DFT-PBEsol predicts that CdZr3C2 in P63/mmc has a DOS near E_F (about ±0.4 eV) of 0.489 states/eV per atom. DFT (LDA) predicts that Ta2Re2S5Te3 in P3m1 has a DOS near E_F (about ±0.4 eV) of 0.724 states/eV per atom. DFT-r2SCAN gives Sc8AsP3Se4 in R-3m a DOS near E_F (about ±0.4 eV) of 0.391 states/eV per atom. DFT-PBEsol predicts that Ba3FeTa2O9 in P-3m1 (biaxially strained by +3% in the (0001) plane) has a DOS near E_F (about ±0.4 eV) of 0.208 states/eV per atom, a degree of spin polarisation around E_F of -99.95 %, a maximum local spin moment of 3.574 Bohr magnetons, a ΔE vs. the undeformed cell of 21.59 meV per atom and a mean in-plane stress (negative in compression) of 8.174 GPa. DFT-r2SCAN gives Y3Si in Pm-3m a DOS near E_F (about ±0.4 eV) of 1.145 states/eV per atom. DFT-r2SCAN gives FeGa2Al6 in P-62m (spins up-up-down) a DOS near E_F (about ±0.4 eV) of 0.286 states/eV per atom, a degree of spin polarisation around E_F of 0.53 % and a maximum local spin moment of 0.893 Bohr magnetons. AM05 gives CuMoO4-III in P-1 (-2% biaxial strain in the (001) plane) a DOS near E_F (about ±0.4 eV) of 0.410 states/eV per atom and a maximum local spin moment of 0.001 Bohr magnetons. DFT-r2SCAN gives TiRuP2O8 in Amm2 a DOS near E_F (about ±0.4 eV) of 0.299 states/eV per atom. BEEF-vdW predicts that Ca4As2HBr in R3m (ordered R3m structure with 30% unlike-atom pairs) has a DOS near E_F (about ±0.4 eV) of 0.409 states/eV per atom. r2SCAN+D3(BJ) gives SnMo3S2Se6 in P-6m2 a DOS near E_F (about ±0.4 eV) of 0.187 states/eV per atom. DFT-PBEsol predicts that Hf3TaSiGe in C2 has a DOS near E_F (about ±0.4 eV) of 0.409 states/eV per atom. DFT-HSE06 gives NiPt in P2/m (under uniaxial strain of +2% in the [001] direction) a DOS near E_F (about ±0.4 eV) of 0.343 states/eV per atom, a degree of spin polarisation around E_F of -20.68 % and a maximum local spin moment of 1.294 Bohr magnetons. In the lab, unstrained Ni0.5Pt0.5 (alloy, Fm-3m) shows an ordered moment of 0.28 μB (for Ni, magnetic diffuse neutron scattering). DFT-PBEsol gives Pd2BiSbAs2 in P21 a DOS near E_F (about ±0.4 eV) of 0.363 states/eV per atom. vdW-DF-C09 predicts that Ti2O3 (titanium(III) oxide) in Ia-3 has a DOS near E_F (about ±0.4 eV) of 0.722 states/eV per atom, a degree of spin polarisation around E_F of 48.20 % and a maximum local spin moment of 0.953 Bohr magnetons. rev-vdW-DF2 gives Hf2Zr2NbS10 in P3m1 (at 2 GPa) a DOS near E_F (about ±0.4 eV) of 0.216 states/eV per atom. HISS predicts that CaLaGdCu6 in P6/mmm has a DOS near E_F (about ±0.4 eV) of 0.459 states/eV per atom, a degree of spin polarisation around E_F of 7.54 % and a maximum local spin moment of 7.276 Bohr magnetons. vdW-DF2 predicts that Ti2SSe3 in P-1 has a DOS near E_F (about ±0.4 eV) of 0.302 states/eV per atom. DFT-HSE06 predicts that Au9CuAg2 in Cmmm (pressurized to 4 GPa) has a DOS near E_F (about ±0.4 eV) of 0.223 states/eV per atom. DFT-r2SCAN predicts that Ta8Co2AlGa in P422 (biaxially strained by -2% in the (001) plane) has a DOS near E_F (about ±0.4 eV) of 0.716 states/eV per atom, a ΔE vs. the undeformed cell of 18.44 meV per atom and a mean in-plane stress (negative in compression) of -9.233 GPa. WC gives Fe10Ga5Si in Immm a DOS near E_F (about ±0.4 eV) of 0.958 states/eV per atom, a degree of spin polarisation around E_F of -43.34 % and a maximum local spin moment of 2.490 Bohr magnetons. BEEF-vdW gives PdAgCuO4 in Imma a DOS near E_F (about ±0.4 eV) of 0.543 states/eV per atom. TASK predicts that Ru3Pd3Al5Sn in Cmm2 (-0.5% biaxial strain in the (001) plane) has a DOS near E_F (about ±0.4 eV) of 0.216 states/eV per atom. r2SCAN+SOC gives Zr4PtIn2Ga in I4mm a DOS near E_F (about ±0.4 eV) of 0.658 states/eV per atom. DFT-r2SCAN gives Ta5VRhNi in P1 (P1 order with 50% unlike pairs) a DOS near E_F (about ±0.4 eV) of 0.882 states/eV per atom and an energy relative to the Pmm2 ordering of 3.159 meV per atom.